DFT results

1. InAlP2 (space group Pmm2, orthorhombic), neutral P-site vacancy (site 3 of 6), supercell size: 24 atoms: HSE06 hybrid DFT computed largest eigenvalue gap in the neighborhood of the Fermi level 0.977 eV, computed highest occupied to lowest unoccupied eigenvalue gap 0.000 eV [experiment: In0.5Al0.5P (zincblende random alloy, F-43m): smallest direct gap = 2.6 eV (film, low-temperature optical absorption)]
2. (0 1 0) Y2PdAuAl4 surface (space group Amm2, orthorhombic), 10.9 Å slab: SCAN+rVV10 work function Φ 4.16 eV